Computed values

Experimentally, CeIr2 (Fd-3m) has a = 7.571 Å (C15 Cu2Mg type). When CeIr2 (space group Fd-3m) is calculated with r2SCAN0, the length of lattice vector a is 7.621 angstrom. We ran DFT (LDA) on K3SbS4 (space group Cmc2_1) and found that its frequency of the highest optical mode at Γ with LO–TO splitting is 379 1/cm. Experimentally, Li2ZrF6 (P-31m) has a volume of 11.09 Å³/atom (diffraction). When trigonal Li2ZrF6 is calculated with SCAN, the mean atomic volume is 11 Å³/atom. Measurements on Nb5Ga3 (I4/mcm) find a formation enthalpy of -212 kJ/mol, or -0.2747 eV/atom (powder, high-temperature direct synthesis calorimetry). We ran RPBE on Nb5Ga3 (space group I4/mcm) and found that its E_f is -0.3 eV atom⁻¹. Experimentally, LuCo3 (R-3m) has a = 4.955, c = 24.101 Å (PuNi3 type, X-ray diffraction). When LuCo3 (space group R-3m) is calculated with vdW-DF2, the length of lattice vector a is 5.041 angstrom and the lattice parameter c is 24.579 angstrom. In the lab, Na2O2 (P-62m) shows a formation enthalpy of -1.33 eV/atom (hexagonal, 298 K). When Na2O2 (space group P-62m) is calculated with PBE+D3, the E_f is -1.2 eV atom⁻¹. Experiment gives Ca3Cr2Si3O12 (Ia-3d) a volume of 10.79 Å³/atom (diffraction). We ran RPBE on uvarovite (Ca3Cr2Si3O12) and found that its mean atomic volume is 11 Å³/atom. When PbWO4 (I41/a) is measured, the optical gap is 4.3 eV (exciton peak from polarized reflectivity). We ran r2SCAN, corrected for spin-orbit coupling on scheelite-type PbWO4 (space group I41/a) and found that its calculated band gap Eg is 3.4 eV. Measurements on LiF (Fm-3m) find a formation enthalpy of -616 kJ/mol (298 K). When LiF (space group Fm-3m) is calculated with DFT-PBE, the E_f is -2.9 eV atom⁻¹. In the lab, Y5Si3 (P63/mcm) shows a = 8.409, c = 6.342 Å (polycrystal, powder X-ray diffraction). When Y5Si3 (space group P6_3/mcm) is calculated with DFT-HSE06, the length of lattice vector a is 8.436 angstrom and the lattice parameter c is 6.375 angstrom. We ran r2SCAN with its own U and V on CsNbB2O6 (space group Pmn2_1) (on the r2SCAN structure) and found that its calculated band gap Eg is 4.7 eV. In experiments on SrB6 (Pm-3m), the band gap is 1.15 eV (cubic hexaboride, single crystal, ARPES). When SrB6 (space group Pm-3m) (on the r2SCAN structure) is calculated with DFT-HSE06, the calculated band gap Eg is 0.4 eV. When BaSe (Fm-3m) is measured, the highest zone-centre phonon is 100 cm⁻¹ (infrared reflection TO mode). We ran LAK on rock-salt BaSe (remark: without LO-TO splitting) and found that its maximum zone-center phonon frequency (no LO-TO splitting) is 106 1/cm. We ran r2SCAN+D4 on Rb2CuCl4 (space group Cmce) and found that its m_spin(Cu) is 0.58 μ_B. Measurements on K2Si4O9 (phase not stated) find a formation enthalpy of -1035 kcal/mol (298 K, crystalline, from the elements). We ran DFT-HSE06 on K2Si4O9 (space group P6_3/m) and found that its E_f is -2.7 eV atom⁻¹. When ScAg2 (space group I4/mmm) is calculated with r2SCAN+D4, the mean atomic volume is 18 Å³/atom. When LiV3O8 (P21/m) is measured, the volume is 11.48 Å³/atom (diffraction). We ran DFT-HSE06 on LiV3O8 (space group P2_1/m) and found that its mean atomic volume is 11 Å³/atom. We ran DFT-PBEsol on chalcopyrite ZnGeAs2 (space group I-42d) and found that its elastic modulus C33 is 104 GPa, its elastic modulus C44 is 52.3 GPa and its elastic modulus C66 is 51.6 GPa. We ran rev-vdW-DF2 on Pd2MnSn (space group Fm-3m) and found that its E_f is -0.4 eV atom⁻¹. Experiment gives Re2C (P63/mmc) a = 2.842, c = 9.858 Å (powder XRD). We ran vdW-DF-cx on Re2C (space group P6_3/mmc) and found that its length of lattice vector a is 2.841 angstrom and its lattice parameter c is 9.846 angstrom. We ran LAK on Lu5Sn3 (space group P6_3/mcm) and found that its length of lattice vector a is 8.825 angstrom and its lattice parameter c is 6.426 angstrom. We ran DFT-PBE on LiSrAlF6 (space group P-31c) and found that its elastic modulus C33 is 95.3 GPa, its elastic modulus C44 is 39.7 GPa and its elastic modulus C66 is 30.2 GPa. In experiments on YGa (Cmcm), a = 4.302, b = 10.86, c = 4.073 Å (on the paper's own axes). When YGa (space group Cmcm) is calculated with SCAN, the length of lattice vector a is 4.304 angstrom, the unit cell dimension b is 10.857 angstrom and the lattice parameter c is 4.060 angstrom. As measured, CdTe (F-43m) has a highest zone-centre phonon of 141 cm⁻¹ (Raman scattering). When zinc-blende CdTe is calculated with SCAN (remark: without LO-TO splitting), the maximum zone-center phonon frequency (no LO-TO splitting) is 136 1/cm.